DFT results

orthorhombic perovskite barium titanate, ε_[001] = -1.5%, uniaxial; GW (G₀W₀@PBEsol); computed minimum direct energy gap 3.927 eV; vs lab value: unstrained BaTiO3 (P4mm): smallest direct gap = 3.05 eV (298 K, optical absorption)
tetragonal TiMoN₂ (P4/mmm); PBE; volume per atom 10 Å3/atom
tetragonal ordered Hf₀.₇₅Ti₀.₂₅O₂ (P4̄m2), keeping the Hf₃ZrO₈ lattice; PBE; hole effective mass mh* harmonically averaged over directions 1.585 m₀
trigonal ordered SnS₁.₇₅Se₀.₂₅ (P3m1), ε_[0001] = +4.5%, uniaxial; PET-OMat-S+D3(BJ) (machine-learned potential); volume per atom 24 Å3/atom
monoclinic SnGeSeTe (Pm), pressurized to 1 GPa; rev-vdW-DF2; longest center-to-vertex distance in the Ge coordination polyhedron 2.793 Å; dilatation ΔV/V -3.266 %
SiSn (Fmmm), -3.6% biaxial strain in the (010) plane; AM05; volume per atom 28 Å3/atom
Li4Fe3Ge (R32); PBE; E_f 0.2 eV atom⁻¹
RuNiGeSi (Pmn21), -2% uniaxial strain along [100]; MACE-MPA-0 (machine-learned potential); elastic strain energy 1.966 meV/atom; uniaxial stress (tension positive) -2.356 GPa
monoclinic GeSiCSn (Cm); PET-OMat-S (machine-learned potential); E_f 0.4 eV atom⁻¹
rhombohedral ScFe₂BiO₆ (R3); PBEsol; computed band gap 0.0 eV
ZnTe (P63mc); r2SCAN; volume per atom 29 Å3/atom; vs lab value: ZnTe (F-43m): volume = 28.22 Å³/atom (diffraction)
trigonal VSn₂S₃Se₃ (P3m1); LDA; D(E) averaged from about 0.2 eV below to about 0.2 eV above EF 0.272 states/eV per atom; degree of spin polarisation around EF 68.58 %; highest spin magnetic moment among all atomic sites 1.438 μB
hexagonal Na₃Cl₂Br (P6̄m2); PW91; elastic constant C13 12.32 GPa; elastic constant C33 56.22 GPa; elastic constant C44 5.06 GPa
B1 hafnium nitride, biaxially strained by -1.2% in the (001) plane; PET-OMat-S (machine-learned potential); elastic strain energy 6.350 meV/atom; mean biaxial stress (tension positive) -7.525 GPa
cubic SrMgFeH₆ (F4̄3m); PBE0; computed band gap 4.5 eV
cubic K₂WAgBr₆ (Fm3̄m); PET-OMat-S (machine-learned potential); Voigt–Reuss–Hill shear modulus 6.87 GPa; Young's modulus E in the Hill approximation 18.83 GPa; elastic constant C11 35.93 GPa; elastic constant C12 18.23 GPa; elastic constant C44 5.80 GPa; Poisson's ratio (Hill) 0.370
orthorhombic Ta₂CSi (Pmm2); LDA; D(E) averaged from about 0.2 eV below to about 0.2 eV above EF 0.582 states/eV per atom; mean Fermi velocity ⟨vF⟩ 3.130 10⁵ m/s
Ni2Cu3Al2 (R3m), -1% biaxial strain in the (0001) plane; PBEsol; D(E) averaged from about 0.2 eV below to about 0.2 eV above EF 0.484 states/eV per atom; elastic strain energy 2.931 meV/atom
Ni4SiGe3 (Pm), +1% uniaxial strain along [001]; PBEsol; volume per atom 13 Å3/atom
rhombohedral Li₂AsBiO₆ (R3); B3LYP; computed minimum direct energy gap 3.528 eV
Cs2SnPbI6 (P4/mmm); PW91; CBM effective mass 0.11 m₀
Hf4WC5 (R-3m); MACE-MPA-0 (machine-learned potential) (remark: without LO-TO splitting); highest optical phonon frequency at Γ 685 cm-1
hexagonal InTaSe₄ (P6̄m2); optB88-vdW; D(E) averaged from about 0.2 eV below to about 0.2 eV above EF 0.812 states/eV per atom
Sr2GaNbO6 (P4/mmm); SCAN (remark: doubtful); CBM effective mass 0.42 m₀